Calculated properties

Crystal  Symmetry  Case  Functional  Remark  Result  experimental value
TaWTe₄  No. 187  -  optB88-vdW  doubtful: it includes the strain energy of another functional's geometry  formation energy from the elements -0.17 eV atom⁻¹  -
ZrWSSe3  P3m1  -  GFN1-xTB (tight binding)  -  incompressibility 51 GPa  -
Rb₂Te  No. 194  external pressure of 3 GPa  SCAN  -  theoretical band gap 2.62 eV  Rb2Te (phase not stated) at ambient pressure: band gap = 3.3 eV
GaFe3O6  R3  -  PBE+U  -  net magnetic moment μ 0.50 μ_B/atom  -
Cr₃Si  No. 225  -  MS2  doubtful  theoretical band gap 0.00 eV  Cr3Si (A15, Pm-3n): band gap = 0 eV (metallic, no gap)
Cu3AsSe4  I-42m  +2% biaxial strain in the (001) plane  PBE+D3  -  density of states within about 0.2 eV of the Fermi energy 0.323 states/eV per atom  -
RhO₂  -  2D sheet, +1% in-plane biaxial strain  GGA-PBE  -  density of states within about 0.2 eV of the Fermi energy 1.000 states/eV per atom; strain-induced change in total energy 2.935 meV atom⁻¹; average in-plane stress (tensile positive) 1.736 N/m  -
MoSnSi  No. 153  -3% biaxial strain parallel to (0001), zero out-of-plane strain  MACE-MPA-0 (machine-learned potential)  without LO-TO splitting  highest optical phonon frequency at Γ 313 1/cm  -
Li₅MoNAs₂  No. 123  -  DFT-LDA  -  density of states within about 0.2 eV of the Fermi energy 0.363 states/eV per atom  -
B2 GdCu  -  external pressure of 4 GPa  GGA-PBE  -  spin polarisation near the Fermi level 4.15 %; largest atomic spin magnetic moment 6.811 Bohr magnetons  -
CsRbSn₂Cl₆  No. 123  -  HSE06@PBE  -  theoretical band gap 1.09 eV  -
CdSnO3  Pnma  -  GGA-PBEsol  -  theoretical minimum vertical band gap 0.829 eV  band gap = 3.0 eV (powder)
SnSi4Ge11  Pm  +2% biaxial strain in the (010) plane, other dimensions held  GGA-PBE  -  strain-induced change in total energy 9.045 meV atom⁻¹; average in-plane normal stress (+ tensile, − compressive) 2.907 GPa  -
GaAlSe₃  No. 12  (001) in-plane biaxial strain of +1%  PET-OMat-S (machine-learned potential)  -  strain-induced change in total energy 1.944 meV atom⁻¹; average in-plane normal stress (+ tensile, − compressive) 1.302 GPa  -
TaSbO₅  No. 107  -  HSE06@PBE  -  theoretical band gap 3.59 eV  -
Ga₄TeSe₃  No. 156  -  PBE+D3(BJ)  -  V/N 25.9 Å3/atom  -
CuLi2F3  I4/mmm  -  GGA-PBE  -  density of states within about 0.2 eV of the Fermi energy 0.131 states/eV per atom  -
Sc₂GaN₃  No. 139  -  PET-MAD-S 1.6 (machine-learned potential)  -  shear modulus (VRH average) 146.1 GPa; polycrystalline Young's modulus (Hill) 352.2 GPa; C11 406.8 GPa; C12 45.79 GPa; C13 133.5 GPa; C33 358.3 GPa  -
TiInN₂  No. 12  -  MACE-MPA-0 (machine-learned potential)  without LO-TO splitting  highest optical phonon frequency at Γ 491 1/cm  -
Co₆ZnGeC₂  No. 123  (001) in-plane biaxial strain of +0.8%  DFT-LDA  -  V/N 9.9 Å3/atom  -
CoPt3Ge4  Pm  -1.6% biaxial strain in the (010) plane  GGA-PBE  -  length of lattice vector a 5.518 Å; b lattice parameter 3.756 Å; cell length c 6.060 Å; ρ 12.36 g/cm³; ⟨d_NN⟩ 2.447 Å; d_min(Pt–first shell) 2.417 Å  -
SiO₂  No. 74  (100) in-plane biaxial strain of +1.6%  r²SCAN  doubtful  directionally averaged hole effective mass (harmonic mean) 1.851 m₀  -
PbHgSeTe  R3m  -  PET-MAD-S 1.6 (machine-learned potential)  -  formation energy from the elements -0.32 eV atom⁻¹  -
Cu₂InGaO₄  No. 10  -  revTPSS  doubtful  directionally averaged hole effective mass (harmonic mean) 1.097 m₀  -
MgGe₂HfO₅  No. 156  -  rVV10  -  ρ 5.150 g/cm³; ⟨d_NN⟩ 2.048 Å; length of lattice vector a 3.252 Å; cell length c 15.07 Å; average nearest-neighbor distance at the 3-coordinate Mg site 1.884 Å  -
Na₃Cr₄O₈  No. 59  -  PBE+U  -  length of lattice vector a 3.008 Å; b lattice parameter 11.12 Å; cell length c 10.30 Å  -
Co₂Ag  No. 164  -  PET-OMat-S (machine-learned potential)  -  shear modulus (VRH average) 56.31 GPa; polycrystalline Young's modulus (Hill) 149.1 GPa; C11 257.9 GPa; C12 117.0 GPa; C13 74.82 GPa; C33 231.0 GPa  -
HfTiTaN₃  No. 164  -  PET-OMAD-S (machine-learned potential)  -  formation energy from the elements -1.66 eV atom⁻¹  -
ZnSe₂  No. 205  with the lattice vectors of CdSe₂  GGA-PBEsol  -  ⟨d_NN⟩ 2.538 Å; average nearest-neighbor distance at the 6-coordinate Zn site 2.789 Å  -
TiSi  Cmmm  -  r²SCAN  -  density of states within about 0.2 eV of the Fermi energy 0.519 states/eV per atom; average v_F 4.670 10⁵ m/s  -
GeSb₂Se₄  No. 166  -  rev-vdW-DF2  -  energy difference ΔE with respect to the I-4m2 phase 105.6 meV atom⁻¹  -
InGaAl₂As₂Sb₂  No. 6  (001) in-plane biaxial strain of -1.2%  r²SCAN  -  length of lattice vector a 7.288 Å; b lattice parameter 4.207 Å; cell length c 7.438 Å; ρ 4.863 g/cm³; ⟨d_NN⟩ 2.546 Å; d_min(Al–first shell) 2.495 Å  -